First-principles data

| formula | symmetry | system | lab value | method | remark | result |
|---|---|---|---|---|---|---|
| hcp Ag | - | (11-20) biaxial strain, ε = -2% | unstrained Ag (P63/mmc): a = 2.93, c = 4.79 Å (diffraction) | r²SCAN | doubtful: the k-mesh, or the interpolation on it, may be too coarse | lattice parameter a 2.863 angstrom; unit cell dimension c 4.700 angstrom |
| Al₅N₂As₃ | No. 160 | - | - | r²SCAN | - | lattice parameter a 3.643 angstrom; unit cell dimension c 45.40 angstrom; D_calc 3.702 g/cc; average distance from each atom to its closest neighbor 2.124 angstrom |
| Al₂Te₃ | No. 9 | at p = 1 GPa | Al2Te3 (hexagonal, P63mc) at ambient pressure: density 4.5 g/cm³ | r²SCAN | - | lattice parameter a 7.246 angstrom; lattice constant b 12.69 angstrom; unit cell dimension c 7.221 angstrom; D_calc 4.612 g/cc; average distance from each atom to its closest neighbor 2.589 angstrom; minimum distance from Al to its nearest neighbors 2.542 angstrom |
| SnRhNb | No. 216 | under uniaxial strain of -0.75% in the [111] direction | unstrained SnRhNb (AgAsMg type, F-43m): density 9.06 g/cm³ (powder, X-ray density); unstrained SnRhNb (MgAgAs type, F-43m): a = 6.132 Å | r²SCAN | - | lattice parameter a 6.162 angstrom; D_calc 8.927 g/cc; average distance from each atom to its closest neighbor 2.654 angstrom; minimum distance from Rh to its nearest neighbors 2.650 angstrom; maximum first-shell bond length around rhodium 2.675 angstrom; average lateral strain 0.235 % |